Q: What does r2SCAN give for B1 RbCl (at p = 6 GPa)?
A: The volume is 29.3 Å³ per atom.
Experimentally, RbCl (Fm-3m) at ambient pressure has a volume of 35.60 Å³/atom (diffraction).

Task: estimate the rev-vdW-DF2 result for In1 O3 P1 [R3m] (+0.75% uniaxial strain parallel to [11-20]).
Answer: volume 12.0 Å³ per atom